1. RuNi5Co2Ge2Si6 in #1: HSE06 computed band-gap energy 0.0 eV
2. CoI2O6 (100) in #4, 10.8 Å thick layer: HSE12 computed band-gap energy 4.4 eV [expt.: bulk CoI2O6 (P21): band gap = 3.7 eV (powder, optical absorption edge)]
3. Pb3Yb (111) in #221, 11.1 Å thick layer: BLYP (remark: 4f levels left out) computed band-gap energy 0.0 eV [expt.: bulk Pb3Yb (L1_2, Pm-3m): band gap = 0 eV (a metal, no gap)]
4. IrCo3Ti4As4 in #215: HSE06 computed band-gap energy 1.4 eV
5. Al2Ta4CN in #164: HSE06 computed band-gap energy 0.0 eV
6. Sn3PtBa in #42: HSE06 computed band-gap energy 0.0 eV
7. Nb2NiS4 in P-1: HSE06 computed band-gap energy 0.0 eV
8. Ir2S3 in #60: N12-SX computed band-gap energy 1.9 eV
9. CrHfSi in #62: optB86b-vdW computed band-gap energy 0.0 eV
10. Zn2RuSi (10-10) in #194, 10.3 Å thick layer: HSE06 computed band-gap energy 0.0 eV
11. YGaGe in P3m1: r²SCAN+D3(BJ)-ATM computed band-gap energy 0.0 eV
12. CaAs2 in #62: r²SCAN+D3(BJ)+SOC computed band-gap energy 0.0 eV
13. CoZrC (10-10) in #189, 10.3 Å thick layer: HSE12s computed band-gap energy 0.0 eV
14. AlGa2N3 in #20: HSE06 computed band-gap energy 3.8 eV [expt.: AlGa2N3 (alloy, P63mc): band gap = 4.09 eV (film, photoluminescence peak)]
15. NiWTi2 in #65: BLYP computed band-gap energy 0.0 eV
16. VHf3N4 in #221: HSE06 (remark: not the ground state) computed band-gap energy 0.0 eV
17. RhCaSi (100) in #129, 14.3 Å thick layer: PBEsol computed band-gap energy 0.0 eV
18. ScCuOS in R-3m: HSE06 computed band-gap energy 2.4 eV
19. ScCl in #166: vdW-DF-C09 computed band-gap energy 0.0 eV
20. SnGe4Si in Cm, (010) surface, 4.1 Å film, hydrogen-capped: HSE06 computed band-gap energy 2.5 eV
21. Co3ZrHf2 (110) in #123, 8.8 Å thick layer: rVV10 computed band-gap energy 0.0 eV
22. CaNbGe in I4/mmm: HISS computed band-gap energy 0.0 eV
23. Nb5Mo4Cu in P4/mmm, (110) surface, 9.1 Å film: HSE12s computed band-gap energy 0.0 eV
24. V10Mo in C2/m, (100) surface, 5.3 Å film: HSE06 computed band-gap energy 0.0 eV